Calculated properties

We ran DFT (PBE) on BaNdB8 (Cmmm, orthorhombic) and found that its B_0 is 149 GPa.
We ran DFT (r2SCAN) on ReB4 (P63/mmc) and found that its B_0 is 323 GPa.
When BaLaTi2O6 (Fm-3m) is calculated with DFT (PBE), the B_0 is 174 GPa.
When Ca2Au2Ge (C2/c) is calculated with DFT (r2SCAN), the B_0 is 65 GPa.
We ran r2SCAN+rVV10 on RbLuS2 (R-3m) and found that its B_0 is 51 GPa.
We ran DFT (r2SCAN) on Pt2HfGa (P63/mmc) and found that its B_0 is 201 GPa.
When Ti2Ga3 (P4/m, tetragonal) is calculated with DFT (r2SCAN), the B_0 is 119 GPa.
We ran DFT (r2SCAN) on Ca2Co4GaP3 (Amm2) and found that its B_0 is 89 GPa.
We ran DFT (PBE) on NiB2S2 (P-6m2, hexagonal) (no spin) and found that its B_0 is 141 GPa.
When La3S3Cl (R3c, rhombohedral) is calculated with DFT (r2SCAN), the B_0 is 61 GPa.
We ran r2SCAN+rVV10 on cesium copper tribromide (CsCuBr3) (I4/mcm, tetragonal) and found that its B_0 is 21 GPa.
Experiment gives LiNO3 (R-3c) a bulk modulus of 40 GPa. When LiNO3 (R-3c) is calculated with DFT (r2SCAN), the B_0 is 47 GPa.
When TaVW2B6 (I41md, tetragonal) is calculated with DFT (r2SCAN), the B_0 is 330 GPa.
We ran DFT (r2SCAN) on NaMn2P2 (I4/mmm, tetragonal) and found that its B_0 is 35 GPa.
In experiments on NiSi (P213), the bulk modulus is 161 GPa (powder, diamond anvil cell XRD at room temperature). When B20 NiSi (P213) is calculated with DFT (PBE), the B_0 is 180 GPa.
We ran r2SCAN+rVV10 on PbSnMo2S6 (P1) and found that its B_0 is 45 GPa.
When HfCuGa (P-6m2, hexagonal) is calculated with DFT (PBE), the B_0 is 127 GPa.
We ran DFT (r2SCAN) on LaLu3S6 (P21/m, monoclinic) and found that its B_0 is 79 GPa.
When Y2Pd2Pb (P4/mbm, tetragonal) is calculated with DFT (r2SCAN), the B_0 is 90 GPa.
We ran r2SCAN+U on Ba2MoReO6 (Fm-3m) and found that its B_0 is 172 GPa.
When NbW9 (P4/mmm) is calculated with DFT (r2SCAN), the B_0 is 304 GPa.
When SiB2P2 (R3m, rhombohedral) (no spin) is calculated with DFT (r2SCAN), the B_0 is 143 GPa.
We ran DFT (r2SCAN) on MnCu2Zn (Fm-3m, cubic) and found that its B_0 is 124 GPa.
We ran DFT (r2SCAN) on RbPt2HgTl (I-4m2, tetragonal) and found that its B_0 is 66 GPa.